DFT results

Task: estimate the DFT (LDA) result for orthorhombic Al₄CuTi (Amm2) (biaxial ε_∥ = -0.5%, (001) plane).
Answer: DOS within ~0.2 eV of E_F 0.340 states/eV per atom

Q: What does mBJ give for trigonal ordered Si₀.₅Ge₀.₅ (P3m1) (biaxial ε_∥ = +3%, (0001) plane)?
A: The calculated lowest direct bandgap is 0.573 eV.

As measured, Nb2O5 (C2/c) has a volume of 11.91 Å³/atom (diffraction).
Q: What does DFT-PBE give for zeta-Nb₂O₅?
A: The volume is 12 Å^3/atom.

In experiments on unstrained SiC (R3m), the volume is 10.33 Å³/atom (diffraction).
Q: What does GFN1-xTB (tight binding) give for 4H-SiC (biaxial ε_∥ = +1.2%, (0001) plane)?
A: The volume is 12 Å^3/atom.

Task: estimate the DFT (r2SCAN) result for rhombohedral CoAg₃F₆ (R3̄).
Answer: net magnetic moment μ 0.4 Bohr magnetons per atom

In the lab, RuSb2 (Pnnm) shows a band gap of 0.29 eV (marcasite, single crystal, electrical resistivity).
Q: What does DFT-PBE give for marcasite-type RuSb₂ (Pnnm) (remark: doubtful: the gap is so narrow that the bands may be crossed or inverted)?
A: The calculated energy band gap is 0.0 eV.

Q: What does DFT (LDA) give for monoclinic NaP₂SbSe₆ (C2)?
A: The calculated lowest direct bandgap is 1.299 eV.

Experiment gives In2Zn3O6 (lamellar, wurtzite-type ZnO slabs interspersed with InO3 lamella, R-3m) a band gap of 2.6 eV.
Q: What does PBEsol+D4 give for trigonal In₂Zn₃O₆ (P3m1)?
A: The calculated energy band gap is 0.5 eV.

Q: What does PET-MAD-S 1.6 (machine-learned potential) give for hexagonal ordered Sn₁.₅Ge₁.₅N₄ (P6̄) (biaxial ε_∥ = +3%, (0001) plane)?
A: The volume is 15 Å^3/atom.

Q: What does DFT-PBE give for MgCd2Zn2S5 (R3m) (remark: without LO-TO splitting)?
A: The highest Γ-point phonon frequency is 371 1/cm.

Q: What does DFT (LDA) give for trigonal ordered ZrS₁.₅Te₀.₅ (P3m1)?
A: The DOS within ~0.2 eV of E_F is 0.504 states/eV per atom.

Q: What does PBE+D3(BJ) give for trigonal GaAlIn₂SSe₃ (P3m1)?
A: The cell length a is 3.834 angstrom, the lattice parameter c is 16.35 angstrom, the density is 4.749 g/cm3 and the mean NN distance is 2.535 angstrom.